## TaNi6Cu5 (space group P2/m), (001) surface, 18.4 Å film
HSEsol results
density of states within about 0.2 eV of the Fermi level: 0.309 states/eV per atom

## GdCuGe (space group #194)
GGA-PBEsol results
lattice constant a: 4.189 Å
lattice constant c: 7.470 Å
density: 8.584 g/cm³
mean distance to the nearest neighbour: 2.631 Å
shortest distance between two atoms: 2.419 Å

## Ga4TeSeS2, arsenic dopant on a selenium site (As_{Se}) in a sheet, 1 in 4
HSE results
remark: doubtful
electron affinity: 5.09 eV

## In5S7 (space group #12)
HSE results
density of states within about 0.4 eV of the Fermi level: 0.128 states/eV per atom

## Mg2AgInTe4 (space group #121), germanium dopant on an indium site (Ge_{In}), 1 in 4
PBEsol+D3(BJ) results
remark: doubtful: it includes the strain energy of another functional's geometry
substitution energy: 1.18 eV

## ThCr2Si2-type NpCo2Si2, germanium dopant on a silicon site (Ge_{Si}), 1 in 10
vdW-DF2 results
remark: not the ground state
density of states within about 0.4 eV of the Fermi level: 1.233 states/eV per atom
spin polarisation near the Fermi level: 48.83 %
net spin moment of the cell: 19.12 μB
largest spin moment on one atom: 3.386 μB

## Sr2CuO3 (space group #71)
MACE-MPA-0 (machine-learned potential) results
volume: 14.9 Å³ per atom
expt.: volume = 14.54 Å³/atom (diffraction)

## MgPd2Cu(110) surface (space group #225), 8.6 Å film
LDA results
remark: doubtful: it includes the strain energy of another functional's geometry
surface energy: 1.76 J/m²

## Cr3Au5 (space group #65)
GGA-PBEsol results
remark: not the ground state; doubtful: it relaxed to a cell whose proportions differ from the given one's by over 8%
density of states within about 0.4 eV of the Fermi level: 0.835 states/eV per atom
spin polarisation near the Fermi level: 42.71 %
shear modulus (Hill average): 34.62 GPa
Young's modulus (Hill average): 95.84 GPa
highest zone-centre vibration of the computed cell: 236.0 cm⁻¹
largest spin moment on one atom: 3.682 μB

## Y6ZnTe3S2 (space group #12), selenium dopant on a sulfur site (Se_{S}), 1 in 6
r²SCAN results
substitution energy: 0.41 eV

## ZrPS (space group #12), selenium dopant on a sulfur site (Se_{S}), 1 in 10
r²SCAN results
lattice constant a: 6.086 Å
lattice constant b: 12.43 Å
lattice constant c: 3.581 Å
mean distance from the doped site to its 4 nearest neighbours: 2.694 Å
change in volume per atom: 0.707 %

## ordered Ta0.875Nb0.125(100) surface (space group #139), 7.0 Å film
r²SCAN results
remark: doubtful
density of states within about 0.2 eV of the Fermi level: 1.215 states/eV per atom

## Pb7STe6 (space group #12), tin dopant on a lead site (Sn_{Pb}) (site 4 of 4), 1 in 21
DD-RSH-CAM+SOC results
calculated gap between filled and empty levels: 0.081 eV

## Mg3RhAg2 (space group #123)
r²SCAN results
density of states within about 0.2 eV of the Fermi level: 0.279 states/eV per atom

## MnRh3Ga2 (space group #164)
GGA-PBEsol results
density of states within about 0.2 eV of the Fermi level: 0.336 states/eV per atom
spin polarisation near the Fermi level: 39.59 %
shear modulus (Hill average): 93.10 GPa
Young's modulus (Hill average): 243.5 GPa
elastic constant C11: 345.5 GPa
elastic constant C12: 150.1 GPa

## TaWMo2 (space group #123)
r²SCAN results
lattice constant a: 3.186 Å
lattice constant c: 6.382 Å
density: 14.27 g/cm³
mean distance to the nearest neighbour: 2.751 Å
shortest distance between two atoms: 2.742 Å

## PtNi5Sn2 (space group #139), lead dopant on a tin site (Pb_{Sn}), 1 in 8
SOGGA results
remark: doubtful: it includes the strain energy of another functional's geometry
substitution energy: 1.46 eV

## V5O12 (space group #1), neutral vanadium vacancy (Vac_{V}) (site 4 of 5), 34-atom cell, O-rich
r²SCAN results
remark: doubtful: the cell, or its vacuum, may be too small for this result
formation energy: 3.36 eV

## Pd3Sn (space group #139)
GGA-PBEsol results
density of states within about 0.2 eV of the Fermi level: 0.342 states/eV per atom
mean Fermi velocity: 7.980 10⁵ m/s

## LiB6C (space group #38)
HSE12s results
calculated band gap: 2.06 eV

## LiBaGaP2(001) surface (space group #12), 8.3 Å film
vdW-DF-C09 results
ionization potential: 2.67 eV

## Ti5SiCN3 (space group #44)
GGA-PBEsol results
density: 5.000 g/cm³
mean distance to the nearest neighbour: 2.099 Å
lattice constant a: 3.009 Å
lattice constant b: 4.484 Å
lattice constant c: 15.83 Å
mean distance from C to its 6 nearest neighbours: 2.196 Å

## Hf3TaFe4 (space group #123)
GGA-PBEsol results
formation energy: -0.30 eV per atom

## Ag2TeI4(100) surface (space group #87), 16.0 Å film
r²SCAN results
ionization potential: 6.31 eV